First-principles data

holmium thallium carbide (Ho3TlC) in Pm-3m, cubic, (310) face by r2SCAN+rVV10 → specific surface energy 1.74 J m⁻²
Sr2NiRh2 in Cmce by r2SCAN → E_f -0.20 eV per atom
Tm2O2S in P-3m1, trigonal by r2SCAN → E_f -3.61 eV per atom
Ni5ZrO4(BO3)2 in Pnma, orthorhombic by r2SCAN+U → VB1–VB2 splitting at the VBM 0.14 eV, smallest separation ΔE_min to the next band for near-edge hole states 0.03 eV, depth of the highest opposite-spin valence state below the valence band maximum 0.00 eV
2H-CuScO2 by PBEsol → shear modulus 47 GPa, modulus of elasticity 127 GPa
barium bismuth oxide (Ba5Bi5O13) in C2, monoclinic by r2SCAN+rVV10 → cell volume per atom 17.8 A^3/atom
zirconium oxide (Zr6O) in P-31m, trigonal by r2SCAN → theoretical E_g 0.00 eV
Li2BaS2 in I4/mmm by r2SCAN+rVV10 → density ρ 3.57 g cm⁻³, energy relative to the most stable decomposition products 14 meV atom⁻¹, E_coh per atom 4.20 eV per atom
Rh5Si3 in Pbam by r2SCAN → average formation energy E_f for a vacancy set 1.06 eV
calcium aluminum oxide (CaAl2O4) in P6_322, hexagonal by r2SCAN+rVV10 → cell volume per atom 13.2 A^3/atom; vs experiment: CaAl2O4 (P21/c): volume 12.73 Å³/atom (diffraction)
magnesium mercury zinc selenide (MgHgZn2Se4) in I-42m, tetragonal, H interstitial by the study of a defect (r2SCAN+rVV10, against HSE06's band edges) → defect formation energy at mid-gap under the most favorable growth conditions 1.46 eV
Zn8Ge3Si4CP16(112) surface in I-4, tetragonal by r2SCAN (remark: may be polar) → specific surface energy 1.03 J m⁻²